Simulation summary

PET-OMat-S (machine-learned potential) run on CeGa (Cmcm), -2% biaxial strain parallel to (001) finished: cell volume per atom = 25.1 A^3/atom
DFT (r2SCAN) run on BaPt2Si (Pmmn) finished: cell volume per atom = 23.0 A^3/atom
DFT-PBEsol run on AlCo4Mn3 (Cmmm), Cmmm atomic arrangement with 42% mixed pairs finished: cell volume per atom = 11.1 A^3/atom
DFT (r2SCAN) run on Ge4Si (R-3m), -2% biaxial strain parallel to (11-20) finished: cell volume per atom = 21.5 A^3/atom
MACE-MPA-0 (machine-learned potential) run on GeMg2O4Pb (Cm) (remark: doubtful: it relaxed to a cell whose proportions differ from the given one's by over 8%) finished: cell volume per atom = 15.1 A^3/atom
DFT (r2SCAN) run on CsPbCO3H (P-6m2), P = 1.5 GPa finished: cell volume per atom = 17.4 A^3/atom
MACE-MPA-0 (machine-learned potential) run on MoS6Se2Sn3 (C2/m) finished: cell volume per atom = 24.3 A^3/atom
rev-vdW-DF2 run on Pb2S3Sn (Amm2), -1.5% uniaxial deformation along [001] finished: cell volume per atom = 25.0 A^3/atom
GFN1-xTB (tight binding) run on C (R-3m), +1% uniaxial deformation along [0001] finished: cell volume per atom = 8.7 A^3/atom; vs lab value: unstrained C (Fd-3m): volume = 5.67 Å³/atom (303 K, diffraction)
DFT (r2SCAN) run on CaGeLaSn (Amm2) finished: cell volume per atom = 28.6 A^3/atom
hybrid DFT (HSE06) run on CaMn3SiGe3O12 (R-3) (remark: not the ground state) finished: cell volume per atom = 9.6 A^3/atom
DFT (LDA) run on Sn2TiSSe5 (P3m1) finished: cell volume per atom = 22.9 A^3/atom